Simulation summary

## intermetallic HfRu in R-3m
LDA results
cell volume per atom: 16 A^3/atom
experiment: HfRu (Pm-3m): volume 16.77 Å³/atom (diffraction)

## molybdenum nitride MoN in P63/mmc, neutral vacant molybdenum site (site 2 of 2), 32-atom cell
PBE results
density of states within about 0.4 eV of the Fermi energy: 0.418 states/eV per atom

## SrAgSF in P4/nmm, Bi substituting for Sr, 1 in 8
mBJ results
calculated max. energy gap near EF: 2.280 eV
calculated energy gap between occupied and unoccupied states: 0.000 eV

## Si3N4, (0001) film, about 7 Å thick
HSE06@PBE results
conduction band minimum below the vacuum level: 3.3 eV

## alpha-GeSe in Pnma, sheet, 4 layers
rev-vdW-DF2 results
calculated lowest direct band-gap energy E_dir: 0.883 eV
experiment: GeSe (Pnma): smallest direct gap 1.52 eV (nanostructure, 4 layers, diffuse reflectance)

## SnSi7C8 in F-43m
RPBE results
remark: doubtful: it includes the strain energy of another functional's geometry
formation enthalpy: -0.1 eV per atom

## platinum palladium silicide Pt3PdSi4 in Pm, neutral vacant platinum site (site 1 of 3), 32-atom cell, from the pure elements
PBEsol results
E_form: 1.9 eV

## Ga2CO in P3m1, (11-20) facet, 8.3 Å film
r2SCAN results
remark: doubtful
density of states within about 0.2 eV of the Fermi energy: 0.076 states/eV per atom

## indium gallium arsenide In2GaAs3 in I-4m2, (100) facet, 6.3 Å film
PBE results
calculated band gap: 0.3 eV

## SnSiO4 in C2221, (110) facet, 10.2 Å film
r2SCAN results
surface energy γ: 0.6 J/m2

## Sb4S3Te2Se in Pm
r2SCAN results
electron effective mass: 0.27 m_0

## Sn2ZrTiO6 in P4mm
HSE03 results
calculated band gap: 2.4 eV

## Hg5S3Te2 in Cm, neutral vacant mercury site (site 5 of 5), 30-atom cell, from the pure elements
PBE results
E_form: 1.2 eV

## Ga3Al3Sb3Bi2As in Cm
PET-MAD-S 1.6 (machine-learned potential) results
B0: 50 GPa

## hafnium titanium telluride HfTiTe4 in P-3m1, neutral oxygen interstitial defect, 24-atom cell
PBEsol results
density of states within about 0.4 eV of the Fermi energy: 0.366 states/eV per atom

## In5P4As in R3m
PBE results
isotropic shear modulus μ (Hill approximation): 29.96 GPa
Hill Young's modulus EH: 76.42 GPa
second-order elastic constant C11: 103.0 GPa
second-order elastic constant C12: 36.93 GPa
second-order elastic constant C13: 30.15 GPa
second-order elastic constant C33: 110.1 GPa